Calculated properties

lithium gallium sulfide (LiGaS₂), (11-20) film, about 8 Å thick (on the ordered crystal's own axes), with O for the outermost S by r²SCAN+rVV10 => electron affinity 3.32 eV
InGaSe₃ (space group R32) by PBEsol (remark: doubtful: the average over energy may be far from the value at the Fermi level itself, and can even change the other way) => density of states within about 0.4 eV of the Fermi level 0.260 states/eV per atom
ZrN (space group P63/mmc), (10-10) surface, 8.2 Å film by PET-OMat-S (machine-learned potential) => surface energy 1.52 J/m²
PbTe (space group P63/mmc), (010) surface, 11.6 Å film by r²SCAN => surface energy 0.31 J/m²
hexagonal WO3 (space group P6/mmm) by MACE-MPA-0 (machine-learned potential) => volume 15.7 Å³ per atom [experiment: volume = 14.99 Å³/atom (diffraction)]
theta-Al₂Cu, (101) slab, 3.8 Å film by PBE => mean distance to the nearest neighbour 2.491 Å, distance between the film's outermost nuclei 2.313 Å, shortest distance between two atoms 2.470 Å
Rb (space group Im-3m), neutral Rb vacancy, 32-atom cell by WC => density of states within about 0.4 eV of the Fermi level 0.657 states/eV per atom
cadmium(II) chloride (CdCl₂) (space group R3̄m) by PBE+D3(BJ) => calculated band gap 3.43 eV [experiment: band gap = 6.4 eV (single crystal, near-normal-incidence reflectance)]